Computed values

r2SCAN+D3(BJ) run on tetragonal Sb2H8IBr (space group P4mm, no. 99) finished: compression modulus = 18 GPa
DFT (PBEsol) run on CsLiCdO2 (space group C2/m) finished: calculated electronic band gap = 1.58 eV
DFT-LDA run on hexagonal Ru7Co (space group P-6m2, no. 187) finished: density of states within about 0.2 eV of the Fermi energy = 0.892 states/eV per atom, spin polarisation in the vicinity of the Fermi level = -0.15 %, maximum spin magnetic moment on a single atom = 0.977 μ_B
r2SCAN meta-GGA run on BaCu2S2 (space group Pnma) finished: V/N = 19.3 Å^3/atom; vs experiment: volume = 19.51 Å³/atom (diffraction)
DFT (PBEsol) run on tetragonal SrMg4 (space group I4/m, no. 87), (101) surface, 12.8-Å-thick slab finished: average nearest-neighbor distance ⟨dNN⟩ = 3.062 Å, z_max − z_min of the slab's atomic positions = 11.82 Å, shortest interatomic contact = 2.957 Å
r2SCAN meta-GGA run on tetragonal Ti2WMn3 (space group P4/mmm, no. 123), Fe at the Mn position (Fe_Mn) (8-fold site), x_Fe = 16.7% (remark: doubtful: the average over energy may be far from the value at the Fermi level itself, and can even change the other way) finished: density of states within about 0.4 eV of the Fermi energy = 0.540 states/eV per atom
DFT (PBEsol) run on tetragonal SrMg3La2 (space group P4/mmm, no. 123), (110) surface, 11.3-Å-thick slab finished: surface formation energy = 0.76 J/m²
r2SCAN+D3(BJ) run on monoclinic BaSbSe2F (space group P2_1/c, no. 14), sheet, 1-layer slab finished: formation energy per atom = -1.90 eV atom⁻¹